DFT results

Calculations on ZnO [P42/mnm] with DFT-r2SCAN yield a density of 5.439 g/cm³, a mean distance to the nearest neighbour of 1.943 Å, a lattice constant a of 5.528 Å, a lattice constant c of 3.252 Å and a mean distance from the Zn site to its 4 nearest neighbours of 1.977 Å. Experimentally, ZnO (hexagonal, P63mc) has a density of 5606 kg/m³ (293 K).
Calculations on O6Pb2SnZr [I4mm, tetragonal] with DFT-PBEsol yield a density of 8.511 g/cm³ and a mean distance to the nearest neighbour of 2.140 Å.
With DFT-PBEsol, we obtain for AlFe2V [Fm-3m, cubic] a density of 7.022 g/cm³, a mean distance to the nearest neighbour of 2.442 Å, a lattice constant a of 5.640 Å and a mean distance from the V site to its 8 nearest neighbours of 2.442 Å. In experiments on it, a = 5.752 Å (polycrystal, 50 K, neutron powder diffraction).
Calculations on zincblende InN ((001) plane strained biaxially by -4.5%) with DFT-PBE yield a density of 6.904 g/cm³, a mean distance to the nearest neighbour of 2.164 Å, a shortest distance from N to its first shell of neighbours of 2.164 Å, a longest distance from N to its first shell of neighbours of 2.164 Å and a strain normal to the (001) plane of 5.409 %. In the lab, unstrained InN (cubic, F-43m) shows a density of 6.97 g/cm³ (X-ray).